DFT results

CdCu3O4 [Pm] was studied in PBE, where its calculated band gap equals 0.00 eV.
Measurements on Ge3N4 (Fd-3m) find a density of 6.57 g/cm³ (γ, spinel) and a = 8.213 Å (powder, X-ray diffraction). Within PBE, cubic spinel germanium nitride is found to have a density of 6.331 g/cm³, a mean distance to the nearest neighbour of 1.945 Å, a lattice constant a of 8.314 Å and a shortest distance from Ge to another atom of 1.919 Å.
Within PBE+D3(BJ), WSTe [P-6m2] (remark: doubtful) is found to have a density of 9.303 g/cm³.
Within LDA, BaSrTi2O6 [P4/mmm] (-1.5% biaxial strain in the (001) plane) (remark: doubtful) is found to have a hole mass (harmonic mean over directions) of 1.107 m_e.